Computed values

| Crystal | Symmetry | Case | Theory | Result | experiment |
|---|---|---|---|---|---|
| hollandite-type manganese(IV) oxide | - | - | spin-polarised G₀W₀@HSE06 (with PBE+U's spin-orbit coupling added) | CBM spin splitting (G0W0+SOC, HSE06 starting point) 0.00 eV; HSE06+G0W0 band gap with spin-orbit coupling 3.26 eV; energy of the lowest unoccupied d state above the CBM (G0W0 on HSE06, with SOC) 0.00 eV | - |
| VFeCo3B5 | P21/m | - | r2SCAN | net magnetic moment μ 0.00 Bohr magnetons per atom | - |
| OsB | P-6m2 | - | PBE | net magnetic moment μ 0.00 Bohr magnetons per atom | - |
| AcGeO2N | P21 | - | HSE06 | calculated Eg (direct) 4.27 eV; crystallographic density Dx 7.20 g cm⁻³; energy relative to competing phases 64 meV atom⁻¹ | - |
| lead(II) sulfite (PbSO3) | P21/m | - | r2SCAN | crystallographic density Dx 6.47 g cm⁻³; energy relative to competing phases 100 meV atom⁻¹; E_coh 4.25 eV atom⁻¹ | density = 6.37 g/cm³ (scotlandite) |
| chromium monoxide (CrO) | I4/mmm | double counting: following, kelvin: 600 | PBEsol+DMFT at 600 K, paramagnetic | gap in the paramagnetic DMFT spectral function 0.0 eV; max. long-lived local moment mz (DMFT, PM phase) 3.8 μB; maximum instantaneous local moment along a single axis (DMFT) 3.89 μB | - |
| KLiMnO2 | C2/m | - | r2SCAN | largest atomic magnetic moment 3.75 μB; magnetization 0.00 T; energy change from FM to the most stable non-FM ordering -208 meV per magnetic atom | - |
| Y2Po2Te | R-3m | - | HSE06+D3 | calculated energy band gap 0.80 eV | - |
| LaRhTe | F-43m | - | r2SCAN | B0 92 GPa | - |
| AlSbSiO6 | P312 | - | derived from r2SCAN and from AFQMC on cohesion (with the RPA's size correction) | cohesive energy density (CED) by auxiliary-field QMC 0.610 eV/Å³ | - |
| Al2Be2Fe | C2/m | - | r2SCAN | E_f 0.05 eV atom⁻¹ | - |
| CrNaF3 | C2/c | - | r2SCAN+U | calculated Eg (direct) 1.69 eV | - |
| LaPTe | P21/m | - | HSE06 | calculated energy band gap 0.88 eV | - |
| Fe2Na3O4 | C2221 | - | r2SCAN | energy lowering from the most stable collinear to a non-collinear spin structure 0.0 meV per magnetic atom; stabilisation energy of non-collinear magnetic order at fixed crystal structure 0.0 meV per magnetic atom; stabilisation energy of non-coplanar magnetic order with respect to the lowest-energy planar or collinear order 0.0 meV per magnetic atom; energy gain ΔE of the lowest spin order identified, collinear or noncollinear, vs. the candidate's own order 0.0 meV per magnetic atom; net magnetisation per magnetic atom with non-collinear spins allowed 0.50 μB; net magnetization after relaxing the spin orientations 0.10 T | - |
| scheelite-type barium molybdate(VI) | I41/a | - | PBE | average volume per atom 17.3 Å3/atom | volume = 16.67 Å³/atom (298 K, diffraction) |
| TiBe2SrO5 | R3m | - | r2SCAN | calculated Eg (direct) 3.63 eV | - |